Computed values

[rVV10] cubic Fe (iron) (Fm-3m, cubic), +1.2% shear deformation between [001] and [110]: net spin moment = 0.90 Bohr magnetons per atom; vs observed: unstrained Fe (α, bcc): saturation moment per atom = 2.2 μB (low temperature)
[SG4] Ta3NbMo2 (I4/mmm): mean density of states in a window of roughly ±0.4 eV centred on E_F = 0.978 states/eV per atom
[DFT-HSE06] trigonal CrO₈RbSe₂ (P-3, trigonal): largest local magnetic moment (spin contribution) = 2.854 Bohr magnetons
[DFT-PBEsol] orthorhombic Cu₂CdSnSe₄ (copper cadmium tin selenide) (Amm2, orthorhombic): volume = 24.2 Å³/atom; vs observed: Cu2CdSnSe4 (I-42m): volume = 24.26 Å³/atom (diffraction)
[MACE-MPA-0 (machine-learned potential)] cubic cesium ytterbium bromide (CsYbBr₃) (Pm-3m, cubic): isotropic aggregate V_P = 2.929 km s⁻¹, shear sound speed (polycrystalline) = 1.669 km s⁻¹, elastic Debye temperature θ_D = 164.3 K
[DFT-r2SCAN] rhombohedral yttrium ruthenium antimonide (Y₃Ru₄Sb) (R-3m, rhombohedral): density ρ = 8.848 g cm⁻³, average nearest-neighbor distance = 2.781 Å, cell length a = 4.727 Å, c lattice constant = 23.07 Å, average distance from the Y site to its 8 nearest neighbors = 2.906 Å
[rVV10] monoclinic C₄H₁₀F₄GeS₂ (P2₁/c, monoclinic), at 6 GPa: volume = 8.5 Å³/atom; vs observed: C4H10F4GeS2 (P21/c) at ambient pressure: volume = 10.28 Å³/atom (120 K, diffraction)
[DFT-PBEsol] trigonal lead magnesium tin sulfide (PbMgSnS₃) (P3m1, trigonal): ΔE_f = -0.78 eV/atom
[DFT-PBEsol] Co2PtNi (Pmma), at 2 GPa: cell length a = 3.617 Å, b = 3.563 Å, c lattice constant = 7.176 Å, density ρ = 13.35 g cm⁻³, average nearest-neighbor distance = 2.465 Å, minimum first-shell distance around Ni = 2.526 Å
[vdW-DF3-opt2] monoclinic C₄H₇I₂NS₂ (Cc, monoclinic) (remark: doubtful): conduction-band effective mass = 7.43 m0
[DFT-PBEsol] hexagonal tantalum tungsten molybdenum nitride (TaW₄MoN₆) (P-6m2, hexagonal), +3% (11-20) biaxial strain: calculated bandgap = 0.00 eV
[DFT-HSE06] Al2Ga2BP5 (R3m), R3m order with 43% unlike pairs: calculated bandgap = 1.76 eV
[HISS] monoclinic Be₂Cd₃STe₄ (Cm, monoclinic), +1.5% shear deformation between [010] and [100]: calculated smallest valence-to-conduction band gap at the same k-point = 2.335 eV
[DFT-PBEsol] LaTi2B2 (I4/mmm): volume = 16.1 Å³/atom
[rVV10] triclinic C₄H₅NO₄Se (P-1, triclinic), ε_[010] = +1.6%, uniaxial (remark: doubtful: a label or description may not fit the structure that was computed): energy difference ΔE with respect to the unstrained lattice = 0.067 meV per atom, uniaxial stress σ (positive in tension) = 0.118 GPa
[DFT-HSE06] trigonal Hg₂SeTe₅Zn₄ (P3m1, trigonal): ΔE_f = -0.50 eV/atom
[rev-vdW-DF2] NaHTe (P4/nmm): volume = 26.0 Å³/atom
[HSE06+D3(BJ)] monoclinic C₄H₈N₂Se₄ (C2/m, monoclinic): volume = 15.3 Å³/atom
[DFT-PBEsol] NbNi3 (Pmmn): calculated bandgap = 0.00 eV
[rigid-ion Morse (force field)] orthorhombic-I zirconia, -0.8% (001) biaxial strain: volume = 11.2 Å³/atom; vs observed: unstrained ZrO2 (P21/c): volume = 11.74 Å³/atom (diffraction)
[DFT-PBEsol] monoclinic Au₃Cu₇ intermetallic (C2/m, monoclinic), ε_[100] = +2.4%, uniaxial: volume = 13.2 Å³/atom
[DFT (LDA)] monoclinic Cd₄GeO₈Si (P2/m, monoclinic), (010)-plane biaxial strain: +2.4%, cell clamped out of plane: direction-averaged hole mass m_h (harmonic mean) = 2.099 m0
[DFT-r2SCAN] tetragonal Al₄AsGaP₄ (I-4, tetragonal): direction-averaged hole mass m_h (harmonic mean) = 0.320 m0, modulus of rigidity (Hill average) = 51.75 GPa, Young's modulus (Voigt–Reuss–Hill average) = 129.7 GPa, C11 = 146.3 GPa, C12 = 52.94 GPa
[PET-MAD-S 1.6+D3(BJ) (machine-learned potential)] Ag2In4BiSbSe4 (C222): K_0 = 47 GPa